| Compound | Space group | Case | Functional | Remark | Calculated E$_{g}$ [eV] | measured |
|---|---|---|---|---|---|---|
| C1 Ge2 Mn2 Y1 | P4/mmm, tetragonal | - | PBE | - | 0.00 | - |
| wurtzite InSb | - | -1% biaxial strain parallel to (11$\bar{2}$0) | PBE+D3(BJ) | - | 0.00 | unstrained InSb (zincblende, F-43m): band gap 0.18 eV (298 K) |
| Co3 Cu3 Nb1 Ta1 | P$\bar{6}$m2, hexagonal | - | LDA | - | 0.00 | - |
| wurtzite ZnO | P6$_{3}$mc, hexagonal | - | HSE06@PBE | - | 2.51 | band gap 3.4 eV (0 K) |
| Ge1 P2 Pb1 | R3m, rhombohedral | - | rev-vdW-DF2 | doubtful: the gap is so narrow that the bands may be crossed or inverted | 0.07 | - |
| rhombohedral BaTiO$_{3}$ | R3m, rhombohedral | - | GW (G0W0@PBE) | doubtful: the step to a band edge, which was taken from another method's bands, may not hold here | 3.92 | BaTiO3 (P4mm): band gap 3.55 eV (polycrystal, optical band gap) |
| corundum-type In$_{2}$O$_{3}$ | - | - | LDA | - | 0.82 | band gap 3.0 eV (corundum type, approximate) |
| 2H-WSSe | P63mc | - | HSE06@PBE | - | 1.24 | WSSe (P3m1): optical gap 1.9 eV (film, 1 layer, 0 K, photoluminescence) |
| C8 Rb1 | Fddd, orthorhombic | - | LAK | - | 0.00 | band gap 0 eV (a metal, no gap) |
| ordered Ba$_{0.5}$Ca$_{0.5}$SnO$_{3}$ | P4/mmm, tetragonal | - | revPBE+D3 | - | 1.09 | - |
| PbFCl-type YOCl | - | -1.5% biaxial strain parallel to (001) | mBJ | - | 6.08 | - |
| Be1 Cl2 | P$\bar{3}$m1, trigonal | - | HSE06@PBE | - | 7.19 | - |
| C6 Ta5 Ti1 | C2/m, monoclinic | +3% biaxial (001) strain at constant perpendicular cell length | PBEsol | - | 0.00 | - |
| YGa4AlN6 | P3m1 | - | PBE0@PBE | - | 3.53 | - |
| C2 Ga1 Ta1 | P6$_{3}$mc, hexagonal | - | GW (G0W0@PBE) | - | 0.87 | - |
| Ag2TaNbO6 | R3 | -1% biaxial strain in the (0001) plane | HSE06@PBE | - | 3.87 | - |
| ordered CdSn$_{0.5}$Ge$_{0.5}$O$_{3}$ | R3, rhombohedral | same cell size and shape as Zn$_{2}$SnGeO$_{6}$ | HSE06 | - | 3.50 | - |
| F3 In1 | R$\bar{3}$c, rhombohedral | - | PBE0 | - | 6.85 | band gap 8.2 eV |
| ordered Ge$_{0.1}$Si$_{0.9}$ | Cm, monoclinic | - | PBEsol | - | 0.45 | - |
| O7 Pb3 Zr2 | I4/mmm, tetragonal | - | HSE06 | - | 3.05 | - |
| B1 In1 N2 | P3m1, trigonal | - | revPBE | - | 0.74 | - |
| Al1 B1 N2 | P$\bar{4}$m2, tetragonal | -1% biaxial strain parallel to (100) | HSE06@PBE | - | 4.33 | - |
| LiGaO2 | P3m1 | - | PBE | doubtful | 0.75 | LiGaO2 (Pna21): band gap 5.2 eV |
| Al8 Co3 Ni4 Rh1 | P4/mmm, tetragonal | - | PBEsol | - | 0.00 | - |
| ordered InAs$_{0.75}$Sb$_{0.25}$ | Pc, monoclinic | - | PBE+D3 | - | 0.00 | - |
| Bi2 Ge1 S1 Te3 | - | two-dimensional (2D) nanosheet, uniaxial strain ε$_{yy}$ = +4.5%, y in-plane and ⊥ shortest lattice vector | PBE | doubtful: the gap is so narrow that the bands may be crossed or inverted | 0.12 | - |
| rutile TiO2 | P42/mnm | +2.4% uniaxial strain along [001], other dimensions held | GW (G0W0@PBE) | - | 2.89 | unstrained TiO2 (rutile, P42/mnm): band gap 3.02 eV (direct) |
| B2 C2 Co1 Sc3 | Imm2, orthorhombic | -1% biaxial strain parallel to (010) | PBEsol | - | 0.00 | - |
| ordered In$_{0.25}$Ga$_{0.25}$Al$_{0.5}$Sb$_{0.25}$As$_{0.75}$ | Pm, monoclinic | - | LDA | - | 0.00 | - |
| orthorhombic FeS$_{2}$ | - | [001] axis strained uniaxially by -0.8% | r2SCAN | - | 1.26 | - |
| Pt1 S4 Se2 Sn2 | P$\bar{3}$m1, trigonal | - | HSE06@PBE | - | 0.99 | - |
| ordered Cd$_{0.25}$Zn$_{0.75}$S$_{0.75}$Se$_{0.25}$ | Pm, monoclinic | - | WC | - | 1.47 | - |